Computed values

Task: estimate the r²SCAN result for a B_C center in 3C-carborundum (space group F-43m) (1 in 27).
Answer: substitutional energy 2.6 eV

Q: What does rVV10 give for a Sb_Nb center (next to 4 S and 2 Se) in orthorhombic NbWSSe3 (space group Pmm2) (1 in 4)?
A: The mean density of states in a window of roughly ±0.4 eV centred on EF is 0.426 states/eV per atom.

Q: What does PBE+D3(BJ) give for a neutral Se-on-Mo antisite (next to 6 Se) in Mo2Se3Te (space group Pmn21) (24-atom cell)?
A: The average outward relaxation of the first-neighbor shell around the defect is 0.199 Å and the max. displacement of host atoms is 0.568 Å.

Q: What does GGA-PBEsol give for the (11-20) surface of Li4AgCuSb2 (space group R3m) (11.5 Å film)?
A: The VBM depth below vacuum is 3.6 eV.

Q: What does TPSS give for an In_Cd center (7-fold site) in monoclinic tricadmium tellurate (16.7% In)?
A: The computed largest energy gap near the Fermi level is 0.646 eV and the computed E_LUMO − E_HOMO is 0.000 eV.

Q: What does GGA-PBEsol give for trigonal PtCuAl3(11-20) surface (space group P3m1) (8.5 Å film)?
A: The work function φ is 4.7 eV.

Task: estimate the GGA-PBEsol result for monoclinic TaVNbTe6 (space group Cm).
Answer: mean density of states in a window of roughly ±0.4 eV centred on EF 0.455 states/eV per atom and excess enthalpy over a mechanical mixture of C2/m Ta2NbTe6 and C2/m V2NbTe6 2.059 meV atom⁻¹

Q: What does GGA-PBE give for the (100) surface of ZrTiSi2 (space group Pmn21) (5.5 Å film)?
A: The mean density of states in a window of roughly ±0.2 eV centred on EF is 0.548 states/eV per atom.

Task: estimate the HSE06@PBE result for trigonal WSTe (space group P-3m1) (under -2.25% of biaxial strain in the (0001) plane (on the ordered crystal's own axes)).
Answer: computed largest energy gap near the Fermi level 0.776 eV and computed E_LUMO − E_HOMO 0.776 eV

Task: estimate the GGA-PBEsol result for hexagonal cadmium(II) selenide.
Answer: computed bandgap energy 0.5 eV
As measured, it has a band gap of 1.74 eV (α, 298 K).

Q: What does DFT-LDA give for rhombohedral iron palladium(11-20) surface (space group R-3m) (5.4 Å film)?
A: The work function φ is 4.5 eV.

Task: estimate the PET-MAD-S 1.6+D3(BJ) (machine-learned potential) result for rhombohedral ordered Cd0.4Zn0.6S(11-20) surface (space group R3m) (5.9 Å film).
Answer: surface formation energy 0.6 J/m^2

Q: What does r²SCAN give for AlN (space group F-43m)?
A: The atomic volume is 10 Å3/atom.
When AlN (P63mc) is measured, the volume is 10.43 Å³/atom (diffraction).

Q: What does rev-vdW-DF2 give for an As_Si center (site 3 of 3) in orthorhombic Ti3Ta2Si3 (space group Ama2) (1 in 12) (remark: doubtful: it includes the strain energy of another functional's geometry)?
A: The substitutional energy is 0.1 eV.

Q: What does PBE+D3(BJ) give for a sheet of AlCl3 (space group C2/m) (1 layer)?
A: The electron band mass is 1.42 m0.

Task: estimate the GFN1-xTB (tight binding) result for a neutral Cu_i center in germanium-I (32-atom cell).
Answer: computed E_LUMO − E_HOMO 0.000 eV

Q: What does GGA-PBE give for Ta3CN2 (space group Cm)?
A: The mean density of states in a window of roughly ±0.4 eV centred on EF is 0.223 states/eV per atom.

Task: estimate the GGA-PBEsol result for SiS2 (space group P3221).
Answer: computed bandgap energy 2.3 eV

Task: estimate the SevenNet-0 (machine-learned potential) result for 3C-gallium(III) phosphide.
Answer: atomic volume 21 Å3/atom
When GaP (F-43m) is measured, the volume is 20.24 Å³/atom (diffraction).

Q: What does r2SCAN+D3(BJ)+SOC give for a Mo_Ta center in orthorhombic ordered Ta0.5Nb0.5N (space group Cmc21) (1 in 8) (remark: doubtful: it includes the strain energy of another functional's geometry)?
A: The substitutional energy is 1.6 eV.

Task: estimate the DFT-LDA result for a Se_As center in WZ aluminium arsenide (1 in 18) (remark: doubtful).
Answer: substitutional energy 0.5 eV

Task: estimate the GGA-PBEsol result for a Ge_Si center (site 3 of 4) in monoclinic ordered Ba0.75Sr0.25Si2 (space group C2/m) (1 in 24).
Answer: a 12.53 Å, b lattice parameter 4.029 Å, cell parameter along the c axis 12.49 Å, avg. dopant–NN distance (3 neighbors) 2.478 Å and per-atom volume change ΔV/V0 0.467 %

Task: estimate the GGA-PBEsol result for α-Ga2O3 (space group R-3c).
Answer: computed bandgap energy 2.8 eV
In experiments on Ga2O3 (R-3c), the band gap is 5.1 eV (α, corundum).

Task: estimate the PBE+D4 result for CsAgCl2 (space group Cmcm).
Answer: computed bandgap energy 2.3 eV
Measurements on it find a band gap of 4.17 eV (powder, UV-vis absorption).